CsMg2Zn2As3 [Pmmm], Au substituting for Zn, 1 in 8; r²SCAN; calculated widest gap near the Fermi level 1.170 eV; calculated gap between filled and empty levels 0.000 eV
triclinic ordered In$_{0.25}$Ga$_{0.75}$P$_{0.25}$As$_{0.75}$ [P1], $\mathrm{Se_{As}}$ (next to 2 Ga and 2 In), 1 in 12; HSE; calculated widest gap near the Fermi level 1.027 eV; calculated gap between filled and empty levels 0.000 eV
triclinic Ge$_3$PO$_4$F$_3$ [P1], $\mathrm{F_{i}}$ (q = 0), 33-atom cell; r²SCAN (remark: doubtful); calculated widest gap near the Fermi level 1.814 eV
ZnPo [F-43m], Ag substituting for Zn, 1 in 16; HSE; calculated widest gap near the Fermi level 0.356 eV; calculated gap between filled and empty levels 0.000 eV
α-MoO$_3$ [Pnma]; HISS; calculated widest gap near the Fermi level 3.900 eV; calculated gap between filled and empty levels 3.900 eV [experiment: band gap = 2.8 eV (powder, diffuse reflectance)]
Ruddlesden–Popper Sr3Ti2O7 [I4/mmm], Sb substituting for Ti, 1 in 8; HSE (remark: doubtful: the run may have ended in a false, metastable or unconverged electronic or spin state); calculated widest gap near the Fermi level 3.350 eV; net spin moment of the cell 0.000 μB; largest spin moment on one atom 0.000 μB [experiment: undoped Sr3Ti2O7 (layered perovskite, I4/mmm): band gap = 3.2 eV]
hexagonal NaAlPH [P6$_3$mc], $\mathrm{Cu_{i}}$ (q = 0), 72-atom cell; r²SCAN+D3(BJ); calculated widest gap near the Fermi level 2.516 eV; calculated gap between filled and empty levels 0.000 eV
monoclinic Ba$_6$S$_5$Te [C2/m], $\mathrm{P_{Te}}$, 1 in 4; SOGGA11-X; calculated widest gap near the Fermi level 3.039 eV; calculated gap between filled and empty levels 3.039 eV; net spin moment of the cell 1 μB
K2CuBr3 [Pnma]; SCAN+rVV10; calculated widest gap near the Fermi level 2.283 eV; calculated gap between filled and empty levels 2.283 eV
orthorhombic CdZnGeO$_4$ [Imma], $\mathrm{Hg_{Zn}}$, 1 in 4; DD-RSH-CAM; calculated widest gap near the Fermi level 3.071 eV; calculated gap between filled and empty levels 3.071 eV
monoclinic ordered W$_{0.25}$Mo$_{0.75}$S$_{0.5}$Se$_{1.5}$ [Pm]; HISS+SOC; calculated widest gap near the Fermi level 1.370 eV; calculated gap between filled and empty levels 1.370 eV
monoclinic InAlTe$_3$ [Cc]; RS-DDH; calculated widest gap near the Fermi level 1.561 eV; calculated gap between filled and empty levels 1.561 eV